Sc2Se [P63/mmc], Zr substituting for Sc, 1 in 16 by HISS → N(E) within ~0.4 eV of EF 0.901 states/eV per atom
CsKSb3 [Fmmm, No. 69], neutral K-site vacancy, 30-site supercell, all Δμ = 0 relative to the elemental phases by DFT (PBEsol) → ΔEf 1.99 eV
Ti5VRh6 [Immm, No. 71] by r2SCAN+D3(BJ) → enthalpy of formation -0.79 eV atom⁻¹
TiTa2B4 [Immm] by AM05 → N(E) within ~0.4 eV of EF 0.191 states/eV per atom
B20 PdAl, vanadium atom occupying a Pd lattice site, 3.12% V doping by DFT-LDA → degree of spin polarisation around EF 8.09 %, net μ_spin per cell 2.943 μ_B, max. atomic spin moment ms 2.181 μ_B
EuAu2Ge2 [I4/mmm, No. 139], (100) face, film thickness 6.6 Å by r2SCAN meta-GGA → net magnetization 1.40 Bohr magnetons per atom
Mg2Zn3Ga4 [Fmmm, No. 69] by DFT (PBEsol) → softest optical mode frequency at q = 0 (negative if unstable) 35.54 cm⁻¹
Mn2Fe3Ni2 [C2/m], (100) surface, 14.8 Å film by HSE06 hybrid DFT (remark: not the ground state) → net magnetization 2.49 Bohr magnetons per atom
La3Pd2Ag [R-3c], neutral La vacancy, 24-atom cell, from the pure elements by DFT (PBEsol) → ΔEf 2.53 eV
Ta2MoCo9 [P4/mmm], Fe substituting for Co (site 3 of 4), 1 in 36 by DFT (PBEsol) → N(E) within ~0.4 eV of EF 0.990 states/eV per atom
Ba11Sr3 [C2/m, No. 12] by DFT-LDA → N(E) within ~0.4 eV of EF 1.839 states/eV per atom
Hf2Ta2C3 [R3m], neutral Ta-on-Hf antisite (3-fold site), 28-atom cell by MVS (remark: doubtful: the average over energy may be far from the value at the Fermi level itself, and can even change the other way) → N(E) within ~0.4 eV of EF 0.344 states/eV per atom
Mg2GaAl3O8 [R3m, No. 160], F atom occupying an O lattice site (next to 3 Al and 1 Mg), 1 out of 32 by r2SCAN meta-GGA → a 5.749 angstrom, unit-cell parameter c 14.27 angstrom, doped-site bond distance d_avg, averaged over the 4 nearest neighbours 2.110 angstrom, ΔV/V (per-atom volumes) 1.683 %
Ca6HfS8 [Fm-3m, No. 225], neutral Ca-site vacancy, 30-site supercell by DFT-LDA (remark: doubtful) → net μ_spin per cell 0.184 μ_B, max. atomic spin moment ms 0.015 μ_B
L10 NiFe [P4/mmm, No. 123], (110) face, film thickness 3.5 Å by DFT (PBEsol) → E_surf 2.70 J m⁻²
La2PtCuGe4 [Amm2, No. 38] by N12 → theoretical E_gap 0.00 eV
Rb2AuCl [R-3m, No. 166], S atom occupying a Cl lattice site, 1 out of 7 by HSE06 hybrid DFT → theoretical largest gap near EF 1.978 eV, theoretical HOMO-LUMO gap 1.147 eV, net μ_spin per cell 1 μ_B
Hf2TaSe6 [C2/m, No. 12], 2D sheet, 1L by r2SCAN+D3(BJ) → cleavage energy 0.35 J m⁻²
Li2TeCl6 [P-31m, No. 162], neutral Cl-site vacancy, 27-site supercell, all Δμ = 0 relative to the elemental phases by PET-OMat-S+D3(BJ) (machine-learned potential) → ΔEf 2.41 eV
Mg2Sc2Cu [I4/mmm], neutral Mg vacancy, 25-atom cell by DFT (PBEsol) (remark: doubtful: the average over energy may be far from the value at the Fermi level itself, and can even change the other way) → N(E) within ~0.4 eV of EF 0.959 states/eV per atom
CoPt2Cu [R3m, No. 160], (11-20) face, film thickness 6.7 Å by DFT (PBEsol) → vacuum work function 4.90 eV
Y3Pt2PdIn2Sn [Amm2, No. 38], (010) face, film thickness 6.6 Å by r2SCAN meta-GGA → E_surf 1.52 J m⁻²
Cr3N2 [R-3c, No. 167], (0001) face, film thickness 7.1 Å by HSE06 hybrid DFT → N(E) within ~0.2 eV of EF 0.501 states/eV per atom
monoclinic magnesium tungstate, Br atom occupying an O lattice site (next to 1 W), 1 out of 16 by HSE06 hybrid DFT → substitution energy 4.73 eV
cubic Laves phase YCo2 [Fd-3m], Zr substituting for Y, 1 in 8 by r2SCAN meta-GGA → a 7.139 angstrom, doped-site bond distance d_avg, averaged over the 16 nearest neighbours 2.958 angstrom, ΔV/V (per-atom volumes) -1.476 %
Ba2Sr2Bi2S [I4/mmm, No. 139] by DFT-LDA → harmonic mean of the directional hole effective masses 0.386 m0
U2O4BrCl, sheet by HSE06 hybrid DFT → net magnetization 0.25 Bohr magnetons per atom
In3GaAl4P8 [P3m1, No. 156], B atom occupying an Al lattice site (site 2 of 4), 1 out of 12 by mBEEF (remark: doubtful: it includes the strain energy of another functional's geometry) → substitution energy 2.51 eV
2H-YCuO2 [P63/mmc], Ni substituting for Cu, 1 in 8 by DFT (PBEsol) → substitution energy 0.84 eV
BaAuNiSn2 [P4/nmm, No. 129] by SevenNet-l3i5 (machine-learned potential) → atomic volume 24.4 Å^3/atom
TaNbC2 [P-6m2], neutral N interstitial, 32-atom cell, from the pure elements by r2SCAN+SOC (remark: doubtful: it includes the strain energy of another functional's geometry) → ΔEf 1.70 eV
orthorhombic copper germanate by HSE03 (remark: not the ground state) → theoretical E_gap 2.80 eV [experiment: band gap 3.5 eV (orthorhombic chain germanate, optical absorption)]